DFT results

DFT-PBEsol gives La4Ti3O12 (R-3) (-1% biaxial strain in the (11-20) plane) a volume per atom of 11.9 Å3/atom. When unstrained La4Ti3O12 (R-3) is measured, the volume is 12.33 Å³/atom (diffraction).
DFT-PBEsol predicts that LaCsTe2 (P63/mmc, hexagonal) (using the CsEuTe2 cell parameters) has a mean nearest-neighbour (NN) spacing of 3.319 Å and an avg. NN distance at the La site (6 neighbors) of 3.187 Å.
PET-MAD-S 1.6+D3(BJ) (machine-learned potential) gives ordered Ge6.5Si0.5C (Cm, monoclinic) (-1% strain applied along the [001] axis) a volume per atom of 19.2 Å3/atom.
GW (G0W0 from r²SCAN) gives ordered Mg0.2Zn0.8S0.4Se0.6 (R3m, rhombohedral) a calculated band gap of 2.96 eV.
HSE12+SOC gives Be2CsI5 (C2, monoclinic) a calculated band gap of 5.04 eV.
DFT-PBEsol predicts that ZnCoBa2O2S2 (P3m1, trigonal) ((0001) in-plane biaxial strain of +3.6%, no out-of-plane cell relaxation) (remark: doubtful) has a conduction-band effective mass of 5.95 m_0.
DFT (LDA) predicts that PtSrO3 (Cmcm, orthorhombic) has a calculated Eg^dir of 0.990 eV.
r²SCAN+D4 predicts that CH6N4O4 (P21/c, monoclinic) (under 2 GPa pressure) (remark: doubtful) has a harmonic mean of the directional hole effective masses of 2.175 m_0.
DFT-PBEsol gives Co6TiGe6 (P6/mmm, hexagonal) (-2.25% strain applied along the [0001] axis) an electronic DOS in a window of about ±0.4 eV centered on the Fermi energy of 0.728 states/eV per atom, an E_strain of 7.070 meV atom⁻¹ and a stress along the uniaxial loading direction (positive for tension) of -8.343 GPa.
DFT-r2SCAN predicts that Nb2CrTiC4 (C2/m, monoclinic) (remark: doubtful: it includes the strain energy of another functional's geometry) has a formation energy per atom of -0.58 eV atom⁻¹.
MACE-MPA-0 (machine-learned potential) predicts that La2Ba2O5 (P4/mmm, tetragonal) (remark: doubtful: the cell is unstable against strain in DFT) has an elastic stiffness constant C11 of 96.42 GPa, an elastic stiffness constant C12 of 129.5 GPa, an elastic stiffness constant C13 of 59.12 GPa, an elastic stiffness constant C33 of 84.78 GPa and an elastic stiffness constant C44 of 16.93 GPa.
N12 gives lanthanum bismuthide (P4/mmm, tetragonal) a bulk elastic modulus of 52 GPa. In the lab, LaBi (rock salt (B1), Fm-3m) shows a bulk modulus of 52 GPa (powder, high-pressure synchrotron XRD).
DFT-r2SCAN gives Cd5SnS2Se4 (C2/m, monoclinic) an avg. NN distance at the Cd site (6 neighbors) of 2.825 Å.
DFT-r2SCAN gives Ti2YGe4 (Immm, orthorhombic) (using the YSc2Ge4 cell parameters) a mean nearest-neighbour (NN) spacing of 2.668 Å and an avg. NN distance at the Ti site (7 neighbors) of 2.762 Å.
rVV10 gives ordered Ti0.25Zr0.75S0.25Se1.75 (P3m1, trigonal) a formation energy per atom of -1.29 eV atom⁻¹.
DFT-r2SCAN gives tristrontium aluminate (I4/mmm, tetragonal) (-1.2% biaxial strain parallel to (100)) a c lattice constant of 19.98 Å, a mass per unit volume of 4.880 g/cc, a mean nearest-neighbour (NN) spacing of 2.026 Å, a min. Al–1NN distance of 1.788 Å, a maximum distance from Al to its first-shell neighbors of 1.927 Å and an ε⊥ (normal to the (100) plane) of 1.196 %.